First-principles data

According to r²SCAN+rVV10, Au9Y8Na2 in I4/mmm has a mean atomic volume of 23 Å^3/atom.
According to r²SCAN+rVV10, ThLa2Te3 in I4/mmm has a mean atomic volume of 33 Å^3/atom.
Experiment gives NdPO4 (P21/c) a volume of 12.14 Å³/atom (diffraction). At the r2SCAN level, NdPO4 in C222 shows a mean atomic volume of 15 Å^3/atom.
According to r2SCAN, Sn3ZnRh2Y3 in P-62m has a mean atomic volume of 22 Å^3/atom.
At the r2SCAN level, BaTa2O11As2 in Cm shows a mean atomic volume of 16 Å^3/atom.
At the r²SCAN+D4 level, ordered MoSe0.5S1.5 in P3m1 shows a mean atomic volume of 19 Å^3/atom.
Measurements on NbRh3 (Pm-3m) find a volume of 14.43 Å³/atom (diffraction). According to PBE, NbRh3 in I4/mmm has a mean atomic volume of 15 Å^3/atom.
At the r²SCAN+rVV10 level, La2C2Te in P21/c shows a mean atomic volume of 24 Å^3/atom.
In experiments on SnCa3O (Pm-3m), the volume is 22.59 Å³/atom (diffraction). At the r²SCAN+rVV10 level, antiperovskite SnCa3O shows a mean atomic volume of 22 Å^3/atom.
According to r2SCAN, Cu2Zn2S3 in P3m1 has a mean atomic volume of 18 Å^3/atom.
In experiments on Mg3BO3F3 (P63/m), the volume is 10.41 Å³/atom (diffraction). According to r2SCAN, fluoborite (Mg3BO3F3) has a mean atomic volume of 10 Å^3/atom.
At the PBE level, LaRu2Si2 in I4/mmm shows a mean atomic volume of 18 Å^3/atom.
Measurements on Al2SrH2 (P-3m1) find a volume of 16.75 Å³/atom (diffraction). At the r²SCAN+rVV10 level, Al2SrH2 in P-3m1 shows a mean atomic volume of 17 Å^3/atom.
According to r2SCAN, IrSr2B in P-3m1 has a mean atomic volume of 23 Å^3/atom.
According to r²SCAN+rVV10, MoTeO6 in R-3 has a mean atomic volume of 12 Å^3/atom.
According to rev-vdW-DF2, BaTlOBr in C2/m has a mean atomic volume of 31 Å^3/atom.
At the r2SCAN level, Al4Ir2Ba in I4/mcm (NM calculation) shows a mean atomic volume of 18 Å^3/atom.
According to BEEF-vdW, SrCa2Pd in Cmcm has a mean atomic volume of 35 Å^3/atom.
Experiment gives RhSc (Pm-3m) a volume of 16.45 Å³/atom (diffraction). According to r2SCAN, CsCl-type RhSc has a mean atomic volume of 17 Å^3/atom.
According to r2SCAN, LaY2O3Br3 in C2/m has a mean atomic volume of 23 Å^3/atom.
At the rev-vdW-DF2 level, Sm2SiI2 in R-3m shows a mean atomic volume of 33 Å^3/atom.
According to r2SCAN, CsBa3N3Te3 in P2/m has a mean atomic volume of 37 Å^3/atom.
According to r²SCAN+rVV10, GdBrCl2 in Cm has a mean atomic volume of 33 Å^3/atom.
According to r2SCAN, Tb3TlC in Pm-3m has a mean atomic volume of 24 Å^3/atom.
At the r²SCAN+rVV10 level, AuPt4La4Ba in Cmcm shows a mean atomic volume of 26 Å^3/atom.
According to r2SCAN, Sc2Zr3IrPt2 in Cmcm has a mean atomic volume of 20 Å^3/atom.
According to r2SCAN, Pd2ZrAl in R-3m has a mean atomic volume of 17 Å^3/atom.
According to r²SCAN+rVV10, GaSbO4 in P-42_1m has a mean atomic volume of 11 Å^3/atom.
According to r2SCAN, InNi4Ca in F-43m has a mean atomic volume of 14 Å^3/atom.
According to r²SCAN+rVV10, Na3LuI6 in C2 has a mean atomic volume of 37 Å^3/atom.
At the r2SCAN level, Ni4AcCa in P6/mmm shows a mean atomic volume of 19 Å^3/atom.
According to r²SCAN+D4, ThNF in P4/nmm has a mean atomic volume of 16 Å^3/atom.